| formula | space group | case | functional | result | measured |
|---|---|---|---|---|---|
| arsenic selenide (As2Se3) | - | freestanding sheet, uniaxial ε = -0.8% along the shortest lattice translation | DFT-PBEsol | energy relative to the unstrained structure 0.111 meV/atom; uniaxial stress (tension positive) -0.093 N/m | - |
| VTi2Hf2N5 | C2/m, no. 12 | (001)-plane biaxial strain: +2% | DFT (r2SCAN) | near-Fermi-level density of states (DOS, window half-width ≈ 0.2 eV) 0.360 states/eV per atom; energy relative to the unstrained structure 14.33 meV/atom; half-trace of the in-plane stress tensor (compression negative) 10.97 GPa | - |
| GaNi3Mg2 | R-3m, no. 166 | uniaxially strained by +4.5% along [1-100] | SevenNet-l3i5 (machine-learned potential) | average volume per atom 14 Å3/atom | - |
| ZrAl4C4 | P-3m1, no. 164 | pressure: 8 GPa | DFT-PBE | average volume per atom 11 Å3/atom | - |
| Pt2Sn2S7Se | P3m1, no. 156 | (0001)-plane biaxial strain: -2.25%, cell clamped out of plane | PBE+D3(BJ) | theoretical E_g 0.6 eV | - |
| Zr2ScKO6 | Amm2, no. 38 | lattice parameters set to KScTi2O6 values | r2SCAN+D3(BJ) | theoretical E_g 4.2 eV | - |
| Li2GaAlGe2 | R3m | +5.4% shear strain between [11-20] and [0001] | DFT-PBEsol | energy relative to the unstrained structure 7.398 meV/atom; shear component of the stress tensor 2.423 GPa | - |
| mercuric sulfide (HgS) | P6_3mc, no. 186 | - | optB88-vdW | average volume per atom 27 Å3/atom | HgS (F-43m): volume 25.05 Å³/atom (diffraction) |